BeZn4Te5 (R3m)
functional: TASK
computed smallest direct gap: 2.840 eV

Pb4S3Se (R3m, no. 160)
functional: HSE06
remark: doubtful: the cells may differ in a second way, such as a distortion that only some of them made, so their differences needn't come from the stated change
computed smallest direct gap: 2.464 eV

silicon carbide (SiC) (P-6m2, no. 187), under uniaxial strain of -1% in the [0001] direction
functional: evGW0@r2SCAN
computed smallest direct gap: 2.813 eV
experiment: unstrained SiC (cubic, F-43m): smallest direct gap = 6.0 eV (300 K)

GaAlB2Sb4 (Pmm2, no. 25)
functional: HSE06
computed smallest direct gap: 0.528 eV

beryllium telluride (BeTe) (P4/nmm, no. 129)
functional: rev-vdW-DF2
computed smallest direct gap: 1.919 eV
experiment: BeTe (F-43m): smallest direct gap = 4.1 eV (298 K)

Al3NPAs (Imm2, no. 44), -1% biaxial strain parallel to (001)
functional: HSE06
computed smallest direct gap: 1.062 eV

Sr2CdO3 (Immm, no. 71), same cell size and shape as Ca2CdO3
functional: HSE06
computed smallest direct gap: 1.712 eV

Cd3SSe2 (C2/m, no. 12)
functional: HISS+SOC
computed smallest direct gap: 1.061 eV

Mg5O2Te3 (I-4m2, no. 119)
functional: LDA
computed smallest direct gap: 1.216 eV

NaSnAs (P6_3mc, no. 186)
functional: HSE06+D3(BJ)
computed smallest direct gap: 1.034 eV
experiment: smallest direct gap = 0.76 eV (powder, diffuse reflectance)

MgBe2P2 (P-3m1, no. 164), same cell size and shape as MgBe2As2
functional: HSE06
computed smallest direct gap: 3.390 eV

strontium iodide (SrI2) (R-3m, no. 166)
functional: BEEF-vdW
computed smallest direct gap: 4.063 eV

Na2CuAg3Cl6 (C2, no. 5), ε_biax = -3.6% in the (100) plane, all other strains zero
functional: SCAN+rVV10
computed smallest direct gap: 1.313 eV

CaMgAsCl (R-3m, no. 166), pressure: 6 GPa
functional: HSE06+D3
computed smallest direct gap: 3.408 eV

TiSiC2 (R3m, no. 160), under uniaxial strain of -1% in the [0001] direction
functional: sX-LDA
computed smallest direct gap: 1.986 eV

In3Al2As4Sb (Imm2, no. 44)
functional: r2SCAN+D3(BJ)
computed smallest direct gap: 0.714 eV

Mg6GeO8 (Fm-3m)
functional: r2SCAN0
computed smallest direct gap: 7.386 eV

ZrPtS4 (Cm, no. 8)
functional: HISS
remark: doubtful
computed smallest direct gap: 0.877 eV

In2AlP2Sb (Cm), on the lattice of In2AlP2As
functional: HSE06
computed smallest direct gap: 1.178 eV

Cs2LiAlCl6 (Fm-3m, no. 225)
functional: DD-r2SCANH
computed smallest direct gap: 7.316 eV

In6Si5 (R-3c)
functional: HSE06
computed smallest direct gap: 0.606 eV
hole mass (harmonic mean over directions): 0.206 m_e
shear modulus (Hill average): 38.80 GPa
Young's modulus (Hill average): 96.55 GPa
elastic constant C11: 110.4 GPa
elastic constant C12: 36.79 GPa

HfSiO4 (I41/a), on the lattice of TiSiO4
functional: r²SCAN
computed smallest direct gap: 5.926 eV

MgCd2ZnO4 (Imma, no. 74)
functional: r²SCAN
computed smallest direct gap: 0.986 eV

Cs2KNaOI2 (Immm, no. 71), -1.2% biaxial strain parallel to (001)
functional: HSE06
computed smallest direct gap: 2.817 eV

SiSSe (Ima2)
functional: DD-RSH-CAM
computed smallest direct gap: 4.213 eV

calcium ferrite-type strontium indate
functional: BLYP
computed smallest direct gap: 2.137 eV
experiment: band gap = 3.6 eV (tunnel structure)

Na6AgAuO2 (P-6m2, no. 187)
functional: WC
computed smallest direct gap: 0.662 eV

LiAuCl2 (I-42d, no. 122)
functional: PBE0
computed smallest direct gap: 3.247 eV

BaMg2N2 (P-3m1, no. 164)
functional: HSE06
computed smallest direct gap: 2.304 eV

MgAg2GeSe4 (I-4), -0.8% uniaxial strain along [100]
functional: HSE06
computed smallest direct gap: 1.602 eV
energy relative to the unstrained cell: 0.150 meV/atom
uniaxial stress, positive in tension: -0.230 GPa

MgZn4SeTe4 (Imm2, no. 44), same cell size and shape as CdZn4SeTe4
functional: DD-r2SCANH+SOC
computed smallest direct gap: 2.394 eV

ScPdP (F-43m)
functional: mBEEF
computed smallest direct gap: 1.241 eV